Computed values

compound  symmetry  system  functional  remark  maximum zone-center phonon frequency (no LO-TO splitting) [cm-1]  experiment
NbV2C2  R-3m  -  DFT (PBEsol)  without LO-TO splitting  645  -
Ru2Cu2Zn3Cd  Fmmm  -1% biaxial strain in the (001) plane  DFT (PBEsol)  without LO-TO splitting  294  -
PbFCl-type ZrOS  -  -  r2SCAN meta-GGA  without LO-TO splitting  572  -
ReMo3S4Se2Te2  P3m1  -  rVV10  without LO-TO splitting  414  -
InGa3As4  I-42m  at 6 GPa  HSE06 hybrid DFT  without LO-TO splitting  298  -
TiRu2RhAl2  Cmmm  uniaxial strain ε = +2.4% along [010]  HSE06 hybrid DFT  without LO-TO splitting  342  -
NbRuGe  P-6m2  -  PET-OMAD-S (machine-learned potential)  without LO-TO splitting  265  -
Rb4AgH5  R-3m  -  r2SCAN+D3(BJ)-ATM  without LO-TO splitting  865  -
Cs2LiBiCl6  Fm-3m  -  DFT (PBEsol)  without LO-TO splitting  273  -
HgGa2SnAs4  I-42m  -  r2SCAN meta-GGA  without LO-TO splitting  244  -
CaZn2Ge2  C2/m  -  DFT (PBEsol)  without LO-TO splitting  245  -
ZrHfRu  I4mm  -  DFT (PBEsol)  without LO-TO splitting  216  -
CdHg2In3Sb3O3  Cm  -  MACE-MPA-0 (machine-learned potential)  without LO-TO splitting  549  -
BiSbTe5  Cm  -3% uniaxial strain along [010]  PET-MAD-S 1.6+D3(BJ) (machine-learned potential)  without LO-TO splitting  186  -
Ga4NP2As  I-42m  sheared by +1.8% between the [110] and [001] axes  r2SCAN meta-GGA  without LO-TO splitting  547  -
ordered PtGeTe0.5S0.5  P21  pressurized to 5 GPa  r2SCAN meta-GGA  without LO-TO splitting  317  -
stannite Cu2ZnSnSe4  -  -2.4% strain along the [110] axis, no transverse cell relaxation  r2SCAN meta-GGA  without LO-TO splitting  236  unstrained Cu2ZnSnSe4 (I-4): highest zone-centre phonon = 236 cm⁻¹ (powder, Raman)
CrB-type TaB  -  sheared by +4.5% between the [100] and [010] axes  HSE03  without LO-TO splitting  615  -
Te2P2S  R-3m  -  PET-OMat-S+D3(BJ) (machine-learned potential)  without LO-TO splitting  351  -
PdAl2  Fm-3m  sheared by +4.5% between the [110] and [001] axes  PET-MAD-S 1.6 (machine-learned potential)  without LO-TO splitting  276  -
CuHg2BSe2S2  Pmn21  -  DFT (PBEsol)  without LO-TO splitting  656  -
Sc2SbBi  P63/mmc  +1% equibiaxial strain in (0001)  SevenNet-l3i5 (machine-learned potential)  without LO-TO splitting  201  -
ordered Ga0.625Al0.375Sb0.5As0.5  Amm2  uniaxial strain ε = -1.5% along [100]  r2SCAN meta-GGA  without LO-TO splitting  352  -
ScCo2Pb  Fm-3m  -  HSE06 hybrid DFT  doubtful; without LO-TO splitting  239  -
ZrHf2SSe5  P3m1  -  rVV10  without LO-TO splitting  300  -
Ag2SnGeTe4  Fmm2  -  r2SCAN meta-GGA  without LO-TO splitting  218  -
Ba2ZrS2Te2  I4/mmm  -  DFT (PBEsol)  without LO-TO splitting  331  -
NiPd2In3  P-3m1  same cell size and shape as Pd2PtIn3  HSE06 hybrid DFT  without LO-TO splitting  152  -
ordered Hf0.2Zr0.8  Immm  +1% equibiaxial strain in (010)  DFT (PBEsol)  without LO-TO splitting  169  -
ordered GaP0.2As0.4Sb0.4  Imm2  same cell size and shape as In5PAs2Sb2  DFT (PBEsol)  without LO-TO splitting  251  -
CsIrTe2  P63/mmc  -  PET-MAD-S 1.6 (machine-learned potential)  without LO-TO splitting  168  -
ordered InSbS1.5Te1.5  R-3m  -  rVV10  without LO-TO splitting  225  -